Computed values

Tl₂LiInCl₆ (P3̄m1) (under an applied pressure of 6 GPa) was studied in PET-OMat-S (machine-learned potential), where its volume equals 22 Å³ per atom. Within DFT-PBEsol, GaSc₄N₅ (I4/m) is found to have a volume of 11 Å³ per atom. In experiments on SiO2 (P213), the volume is 15.29 Å³/atom (diffraction). SiO₂ (P2₁3) was studied in SCAN, where its volume equals 15 Å³ per atom. Na₂HgGeO₄ (Pmm2) was studied in MACE-MPA-0 (machine-learned potential), where its volume equals 13 Å³ per atom. Zr₂Fe₃Ga (P6₃/mmc) was studied in DFT-PBE, where its volume equals 15 Å³ per atom. Within SevenNet-l3i5 (machine-learned potential), SnZnO2 (P3m1) is found to have a volume of 16 Å³ per atom. hexagonal Ge₂Sb₂Te₅ (P3̄m1) (under an applied pressure of 1.5 GPa) was studied in DFT (LDA), where its volume equals 27 Å³ per atom. Within DFT (LDA), LaAgSb2 (P4/nmm) is found to have a volume of 25 Å³ per atom.